monoclinic ZrO2 (P21/c) / HSE06@PBE / calculated E_gap 5.58 eV [measured: band gap 5.5 eV]
K1 Mg1 P1 (P4/nmm) / PBE / calculated E_gap 1.67 eV
ordered Hf0.5Zr0.5GeO4 (I-4), -2% equibiaxial strain in (001) / PBE / calculated E_gap 4.12 eV
L11 NiCu (R-3m), under 4.5 GPa / PBE / calculated E_gap 0.00 eV
O4 Sn1 Ti1 (P6_3mc) / PBE / calculated E_gap 3.96 eV
Hf1 O4 Si1 (F-43m) / PBEsol / calculated E_gap 4.91 eV [measured: Hf1 O4 Si1 (amorphous): band gap 6.0 eV]
Hf3 N5 Nb2 (R-3m), under 6 GPa / r2SCAN / calculated E_gap 0.00 eV
ordered SrZr0.5Ti0.5O3 (P4/mmm) / HSEsol / calculated E_gap 3.28 eV
ordered SnZr0.5Ti0.5O3 (Pmm2) / rev-vdW-DF2 / calculated E_gap 1.53 eV
Mg3ZnO4 (C2/m), +1% biaxial strain in the (001) plane / mBJ / calculated E_gap 4.81 eV
CaSrHf2O6 (Amm2) / r2SCAN / calculated E_gap 4.49 eV
ordered SnS0.4Se0.6 (R-3m), uniaxial strain ∥ [100]: -3% / HSE06 / calculated E_gap 0.00 eV
Ge2 Pd6 Si1 (P-6) / PBE / calculated E_gap 0.00 eV
ordered Si0.5Ge2.5N4 (Cc), -0.8% equibiaxial strain in (001) / HSE06 / calculated E_gap 4.41 eV
Pd2NiB3 (Cmcm), +1% uniaxial strain along [010] / PBE / calculated E_gap 0.00 eV
ordered CdS0.5Se0.5 (R3m) / PBEsol+D3(BJ) / calculated E_gap 0.47 eV